Calculated properties

Task: estimate the DFT-r2SCAN result for ZnGeO3 ilmenite.
Answer: net spin moment 0.00 μB/atom

Q: What does HSEsol give for Na2GeTe4 in P21/c, No. 14?
A: The net spin moment is 0.00 μB/atom.

Q: What does DFT-r2SCAN give for Li2PdCl4 in Cmce?
A: The net spin moment is 0.00 μB/atom.

Q: What does DFT-PBEsol give for MgB4 in Pnma?
A: The net spin moment is 0.00 μB/atom.

Q: What does rev-vdW-DF2 give for sulphotsumoite (Bi3Te2S)?
A: The net spin moment is 0.00 μB/atom.

Task: estimate the DFT-r2SCAN result for NiGdO3 in Pnma, No. 62 (remark: the magnetic order is undecided).
Answer: net spin moment 1.60 μB/atom
Experimentally, it has a saturation moment per atom of 1.5 μB (powder, in a saturating field, 2 K, magnetization to 14 T).

Task: estimate the DFT-r2SCAN result for NbCoLaCaO6 in P21, No. 4.
Answer: net spin moment 0.00 μB/atom

Task: estimate the r2SCAN+rVV10 result for TmTe5 in Cmcm (remark: 4f moments left out).
Answer: net spin moment 0.00 μB/atom

Task: estimate the DFT-r2SCAN result for AlH3 in R-3c.
Answer: net spin moment 0.00 μB/atom

Q: What does DFT-r2SCAN give for BeCaSbH in P3m1, No. 156?
A: The net spin moment is 0.00 μB/atom.

Task: estimate the DFT-r2SCAN result for FeMn2Ge3 in P212121, No. 19.
Answer: net spin moment 1.22 μB/atom

Task: estimate the DFT-r2SCAN result for Al2SrSb2O7 in R-3, No. 148.
Answer: net spin moment 0.00 μB/atom

Q: What does SCAN give for MgBa2Te3 in Pnma, No. 62?
A: The net spin moment is 0.00 μB/atom.

Q: What does r2SCAN+rVV10 give for PbRb2O2 in P-1, No. 2?
A: The net spin moment is 0.00 μB/atom.

Task: estimate the DFT-r2SCAN result for ZnNi4O6 in Cmcm.
Answer: net spin moment 0.00 μB/atom

Task: estimate the r2SCAN+rVV10 result for K2Rb2OI2 in I4/mmm, No. 139.
Answer: net spin moment 0.00 μB/atom

Q: What does r2SCAN+rVV10 give for Mg2SrP2 in P-3m1, No. 164?
A: The net spin moment is 0.00 μB/atom.

Task: estimate the r2SCAN+rVV10 result for VSe5 in Cmcm, No. 63.
Answer: net spin moment 0.00 μB/atom

Q: What does DFT-r2SCAN give for La2CaH8 in Immm, No. 71?
A: The net spin moment is 0.00 μB/atom.

Q: What does DFT-r2SCAN give for paramelaconite (Cu4O3)?
A: The net spin moment is 0.00 μB/atom.

Q: What does r2SCAN+rVV10 give for AlYTe3 in Cmc21, No. 36?
A: The net spin moment is 0.00 μB/atom.

Q: What does r2SCAN+U give for Ti3Ba2O8 in C2/c, No. 15?
A: The net spin moment is 0.00 μB/atom.

Task: estimate the r2SCAN+rVV10 result for TlTeSe2 in P-1.
Answer: net spin moment 0.00 μB/atom

Q: What does DFT-r2SCAN give for Al2CeSi2 in P-3m1, No. 164 (remark: the magnetic order is undecided)?
A: The net spin moment is 0.23 μB/atom.